Calculated properties

Task: estimate the DFT-LDA result for hexagonal Ge2Sb2Te5 [P-3m1].
Answer: lowest optical phonon at the zone centre (negative if imaginary) -27.53 cm⁻¹

Task: estimate the PBE+U result for Zn₂CoK₂O₄ [C2/c, no. 15].
Answer: formation energy -1.60 eV per atom

Q: What does DFT (PBE) give for ZnEuS₂ [R3̄m, no. 166]?
A: The formation energy is -1.22 eV per atom.

Task: estimate the MACE-MPA-0 (machine-learned potential) result for ZrHfMg₂O₆ [P4/mmm, no. 123].
Answer: volume 13.8 Å³ per atom

Task: estimate the DFT (PBEsol) result for InB₂P₃ [R3, no. 146] ((112̄0)-plane biaxial strain: +2%).
Answer: theoretical band gap 0.22 eV

Q: What does DFT-LDA give for Ga₃PAsSb [P3m1, no. 156] ((0001)-plane biaxial strain: -1.5%) (remark: doubtful)?
A: The density of states within about 0.2 eV of the Fermi level is 0.029 states/eV per atom.

Q: What does PET-MAD-S 1.6+D3(BJ) (machine-learned potential) give for ScB7N8 [Cm]?
A: The shear modulus (Hill average) is 81.15 GPa, the Young's modulus (Hill average) is 206.2 GPa and the Poisson's ratio (Hill average) is 0.271.

Task: estimate the PET-OMat-S (machine-learned potential) result for In₂Sc₅N₇ [C2/m, no. 12] (remark: without LO-TO splitting).
Answer: highest zone-center phonon 591 cm⁻¹

Experiment gives Ta (Im-3m) a band gap of 0 eV (a metal, no gap).
Task: estimate the DFT-LDA result for tantalum (Ta) [I4/mmm, no. 139].
Answer: theoretical band gap 0.00 eV

When unstrained NbSrO3 (Pnma) is measured, the volume is 13.07 Å³/atom (diffraction).
Q: What does r2SCAN meta-GGA give for cubic NbSrO₃ (-1.5% strain applied along the [110] axis)?
A: The volume is 13.1 Å³ per atom.

Q: What does DFT-LDA give for Ga₂InAlS₆ [R3, no. 146]?
A: The electron effective mass is 0.12 electron masses.

Q: What does PET-OMat-S (machine-learned potential) give for In₅P₃As₂ [R3m, no. 160]?
A: The shear modulus (Hill average) is 28.61 GPa, the Young's modulus (Hill average) is 72.79 GPa, the elastic constant C11 is 97.08 GPa, the elastic constant C12 is 34.71 GPa, the elastic constant C13 is 27.73 GPa and the elastic constant C33 is 104.7 GPa.

Task: estimate the DFT (PBE) result for hexagonal-diamond germanium ((0001)-plane biaxial strain: +0.75%).
Answer: lowest optical phonon at the zone centre (negative if imaginary) 52.49 cm⁻¹

Q: What does DFT (PBE) give for TaMoB4 [P-6m2]?
A: The formation energy is -0.54 eV per atom.

When Fe0.5Ni0.5 (alloy, Fm-3m) is measured, the saturation moment per atom is 1.65 μB (magnetisation).
Task: estimate the r2SCAN meta-GGA result for FeNi [Pm3̄m, no. 221].
Answer: magnetic moment 1.92 μB per atom

Task: estimate the SevenNet-l3i5 (machine-learned potential) result for LuN [Fm-3m].
Answer: shear modulus (Hill average) 126.8 GPa, Young's modulus (Hill average) 307.5 GPa, elastic constant C11 344.8 GPa, elastic constant C12 95.00 GPa, elastic constant C44 128.1 GPa and Poisson's ratio (Hill average) 0.212

As measured, FePt (P4/mmm) has a volume of 13.80 Å³/atom (diffraction).
Task: estimate the DFT (PBEsol) result for iron platinum (FePt) [R3̄m, no. 166] (ferromagnetic).
Answer: volume 13.5 Å³ per atom

In the lab, SnTe (Fm-3m) shows a volume of 31.55 Å³/atom (diffraction).
Task: estimate the SevenNet-l3i5 (machine-learned potential) result for β-tin telluride.
Answer: volume 33.0 Å³ per atom

Q: What does DFT (PBEsol) give for ZrHf₃S₈ [Amm2, no. 38]?
A: The density is 6.165 g/cm³, the mean distance to the nearest neighbour is 2.518 Å, the lattice constant a is 4.346 Å, the lattice constant b is 8.676 Å, the lattice constant c is 12.62 Å and the mean distance from the S site to its 2 nearest neighbours is 2.520 Å.

Q: What does SevenNet-0 (machine-learned potential) give for GaInSc₂N₄ [Cmmm, no. 65]?
A: The bulk modulus is 204 GPa.

Task: estimate the DFT (PBEsol) result for CdMgTe₂ [R3m, no. 160].
Answer: lowest optical phonon at the zone centre (negative if imaginary) 31.90 cm⁻¹

Task: estimate the PBE+U result for Zn₃Hg₆Eu₂ [R3̄c, no. 167].
Answer: lattice constant a 9.212 Å and lattice constant c 21.82 Å

Q: What does MACE-MPA-0 (machine-learned potential) give for InAlS3 [R-3c]?
A: The bulk modulus is 76 GPa.

Task: estimate the DFT (PBE) result for CuMgO₂ [Amm2, no. 38].
Answer: volume 11.2 Å³ per atom

Measurements on unstrained Te (P3221) find a highest zone-centre phonon of 142 cm⁻¹ (Raman).
Q: What does DFT (PBEsol) give for trigonal tellurium [P3₁21, no. 152] ((0001)-plane biaxial strain: -1%) (remark: without LO-TO splitting)?
A: The highest zone-center phonon is 125 cm⁻¹.

Q: What does DFT (PBEsol) give for W4Ti3 [I4mm]?
A: The density of states within about 0.2 eV of the Fermi level is 1.119 states/eV per atom, the spin polarisation near the Fermi level is 0.46 % and the largest spin moment on one atom is 0.154 μB.

Task: estimate the PET-OMAD-S (machine-learned potential) result for Sr2HfTiO6 [P4/mmm] (at 9 GPa).
Answer: volume 12.2 Å³ per atom

Q: What does PET-OMat-S (machine-learned potential) give for AlGa₂PSb₂ [Imm2, no. 44]?
A: The shear modulus (Hill average) is 32.68 GPa, the Young's modulus (Hill average) is 81.39 GPa, the Poisson's ratio (Hill average) is 0.245, the Vickers hardness (empirical estimate) is 4.935 GPa, the longitudinal speed of sound in a polycrystal is 4.604 km/s and the transverse speed of sound in a polycrystal is 2.675 km/s.

Task: estimate the DFT (PBEsol) result for Al₃Ga₃InSb₇ [Cm, no. 8].
Answer: hole mass (harmonic mean over directions) 0.080 m_e

Task: estimate the DFT (PBEsol) result for orthorhombic MgSiN2 [Pna21] (+2.4% biaxial strain in the (010) plane).
Answer: lowest optical phonon at the zone centre (negative if imaginary) 203.0 cm⁻¹ and mean electronic relative permittivity 4.467

Task: estimate the r2SCAN meta-GGA result for scandium niobate (ScNbO₄) [P4̄m2, no. 115] (remark: doubtful: it includes the strain energy of another functional's geometry).
Answer: formation energy -3.27 eV per atom

Q: What does r2SCAN+D3(BJ) give for gold(I) bromide (AuBr) [P6₃mc, no. 186] (remark: doubtful: it includes the strain energy of another functional's geometry)?
A: The energy relative to the I41/amd structure is 267.5 meV/atom.